| Crystal | Space group | System | Theory | Remark | Result | measured |
|---|---|---|---|---|---|---|
| HfZrW3Ti3Si8 | #25 | (001)-plane biaxial strain: -1.2% | PBE | - | volume 16 Å³ per atom | - |
| In4Al2As3Sb3 | #38 | pressure: 3 GPa | PET-OMAD-S (machine-learned potential) | - | volume 23 Å³ per atom | - |
| NdCo4Ga | P6/mmm | - | PBE | - | formation energy -0.2 eV per atom | - |
| TiO2 | P3221 | +1.2% biaxial strain in the (11-20) plane | HSE06 | - | computed smallest direct gap 5.089 eV | unstrained TiO2 (anatase, I41/amd): smallest direct gap 3.5 eV |
| La2NiAl8 | P4/mmm | - | MACE-MPA-0 (machine-learned potential) | - | volume 20 Å³ per atom | - |
| fcc Co | - | - | PBE | doubtful | density of states within about 0.4 eV of the Fermi level 2.296 states/eV per atom; highest zone-centre vibration of the computed cell 281.7 cm⁻¹ | - |
| NbMo2 | #69 | - | PBEsol | - | transverse speed of sound in a polycrystal 3.248 km/s; elastic Debye temperature 429.8 K | - |
| Fe2PdNi | #123 | (001)-plane biaxial strain: +1.5% | PBEsol | - | volume 12 Å³ per atom | - |
| Si3C2 | #44 | - | LDA | - | density of states within about 0.2 eV of the Fermi level 0.137 states/eV per atom | - |
| FeCoNi2B2 | #42 | - | LDA | - | magnetic moment 0.5 μB per atom | - |
| HfTa2NbN4 | #187 | - | r²SCAN | - | density of states within about 0.2 eV of the Fermi level 0.197 states/eV per atom | - |
| TiNb2TaO8 | #6 | (010)-plane biaxial strain: +0.8% | r²SCAN | - | computed band gap 0.0 eV | - |
| SiGe | P-3m1 | - | LDA | - | volume 21 Å³ per atom | - |
| FeCoSi | P-3m1 | +2.4% biaxial strain in the (0001) plane, other dimensions held | PBE | - | computed band gap 0.0 eV | - |
| HfZr2S6 | I4/mmm | - | PBEsol | - | formation energy -1.3 eV per atom | - |
| thortveitite-type In2Si2O7 | - | - | LAK | - | computed smallest direct gap 3.479 eV | - |
| Ag3Pd3Sn2 | #6 | - | SevenNet-0 (machine-learned potential) | - | shear modulus (Hill average) 14.71 GPa; Young's modulus (Hill average) 41.96 GPa; Poisson's ratio (Hill average) 0.426; longitudinal speed of sound in a polycrystal 3.347 km/s; transverse speed of sound in a polycrystal 1.202 km/s; elastic Debye temperature 155.3 K | - |
| GeSn5 | #156 | -3% uniaxial deformation along [0001] | LAK | - | density of states within about 0.2 eV of the Fermi level 0.052 states/eV per atom | - |
| NiWO4 | #65 | (001)-layered antiferromagnetic order | rev-vdW-DF2 | - | computed band gap 0.0 eV | NiWO4 (wolframite, P2/c): band gap 2.97 eV |
| ZrCoN2 | R-3m | - | SevenNet-0 (machine-learned potential) | not the ground state; doubtful: it relaxed to a cell whose proportions differ from the given one's by over 8%; without LO-TO splitting | highest zone-center phonon 489 cm⁻¹ | - |
| open-framework Si (Si24) | #63 | - | PBEsol | - | lattice constant a 3.825 Å; lattice constant b 10.70 Å; lattice constant c 12.65 Å; density 2.163 g/cm³; mean distance to the nearest neighbour 2.339 Å; shortest distance from Si to its first shell of neighbours 2.335 Å | a = 3.815, b = 10.684, c = 12.628 Å (single crystal, 100 K, single-crystal X-ray diffraction, on the paper's own axes), density 2.163 g/cm³ (Si24) |
| CaMgF4 | #123 | - | r²SCAN | - | computed band gap 7.1 eV | - |
| Pd3La3TlGa2 | #174 | - | PET-OMAD-S (machine-learned potential) | - | lowest optical phonon at the zone centre (negative if imaginary) -33.56 cm⁻¹ | - |
| magnetite (Fe3O4) | - | pressure: 4 GPa | PBEsol | - | density of states within about 0.4 eV of the Fermi level 0.500 states/eV per atom; spin polarisation near the Fermi level -61.02 %; largest spin moment on one atom 3.447 μB | Fe3O4 (Fd-3m) at ambient pressure: ordered moment 3.6 μB (single crystal, for Fe, 298 K, B (octahedral) site, possibly 1.2% Ti, room temperature uncertain) |